First-principles data

r²SCAN run on Li2Ba2AsBi (space group Pmma) finished: volume = 30 Å³ per atom
OFR2 run on Ta2Os (space group #164) finished: volume = 16 Å³ per atom
GGA-PBEsol run on Mn3SiTe4 (space group #121) (remark: not the ground state) finished: volume = 29 Å³ per atom
r²SCAN run on ZnZr4In5 (space group #123) finished: volume = 21 Å³ per atom
r²SCAN run on beta-SnS, +1% equibiaxial strain in (010) finished: volume = 25 Å³ per atom [observed: unstrained SnS (Pnma): volume = 24.19 Å³/atom (diffraction)]
r2SCAN+rVV10 run on CaPdPO6 (space group #149), -1.2% equibiaxial strain in (0001) finished: volume = 11 Å³ per atom
GGA-PBEsol run on Nb2Ir2In (space group #127) finished: volume = 17 Å³ per atom
LDA run on C6H12N2S4Sn (space group #15) (remark: doubtful: it relaxed to a cell whose proportions differ from the given one's by over 8%) finished: volume = 11 Å³ per atom
r²SCAN run on Ag3CuS2 (space group #88) finished: volume = 19 Å³ per atom [observed: Ag3CuS2 (I41/amd): volume = 18.41 Å³/atom (diffraction)]
SOGGA run on NbAg3 (space group Fm-3m) finished: volume = 17 Å³ per atom
GGA-PBEsol run on HfTiF6 (space group Fm-3m) finished: volume = 17 Å³ per atom
HSE run on TiCoPtAl (space group #119) finished: volume = 13 Å³ per atom
GGA-PBEsol run on MgMn2Hg2Te5 (space group #8), ferromagnetic order finished: volume = 32 Å³ per atom
GGA-PBEsol run on Ti5Mg3 (space group Cmmm) finished: volume = 18 Å³ per atom
SevenNet-0 (machine-learned potential) run on Nb3V (space group Cmcm), -3% uniaxial strain along [001] finished: volume = 17 Å³ per atom
LDA run on LiAlSe2 (space group #122), uniaxially strained by -0.8% along [100] finished: volume = 22 Å³ per atom
rVV10 run on C7H6N4S (space group #2), under an applied pressure of 1 GPa finished: volume = 10 Å³ per atom [observed: C7H6N4S (P-1) at ambient pressure: volume = 11.13 Å³/atom (100 K, diffraction)]
GGA-PBEsol run on In4SiS3 (space group Fmmm) finished: volume = 21 Å³ per atom
r²SCAN run on Cs2MoBr5I (space group #107) finished: volume = 37 Å³ per atom
r²SCAN run on Hf2Nb3RuN6 (space group #38) finished: volume = 11 Å³ per atom
GGA-PBEsol run on KLaZrSnO6 (space group #82) finished: volume = 13 Å³ per atom
EAM (force field) run on TiAu4 (space group Pnma) finished: volume = 17 Å³ per atom
SevenNet-0 (machine-learned potential) run on CrTiNbN3 (space group #156), +2.25% equibiaxial strain in (10-10) finished: volume = 10 Å³ per atom
HSE run on ZnY2Pd3 (space group #123) finished: volume = 19 Å³ per atom
PET-MAD-S 1.6 (machine-learned potential) run on TaTiNb4Ge4 (space group P4/m), +2.25% biaxial strain in the (110) plane finished: volume = 17 Å³ per atom
GGA-PBEsol run on RbAgHgTe2 (space group I-4m2) finished: volume = 31 Å³ per atom
PET-MAD-S 1.6 (machine-learned potential) run on Zr6PdSe2 (space group #189), under an applied pressure of 15 GPa finished: volume = 18 Å³ per atom
N12 run on KBaAs (space group #189) finished: volume = 34 Å³ per atom
PET-OMAD-S (machine-learned potential) run on Hf3NbCN2 (space group #44), uniaxially strained by -1% along [001] finished: volume = 13 Å³ per atom
HSE run on NbW5Mo (space group Fmm2) finished: volume = 16 Å³ per atom
HSE run on RbNaCu2H4 (space group #216) finished: volume = 14 Å³ per atom
HSE run on K2ZrTaO6 (space group #225), +0.75% equibiaxial strain in (001) finished: volume = 14 Å³ per atom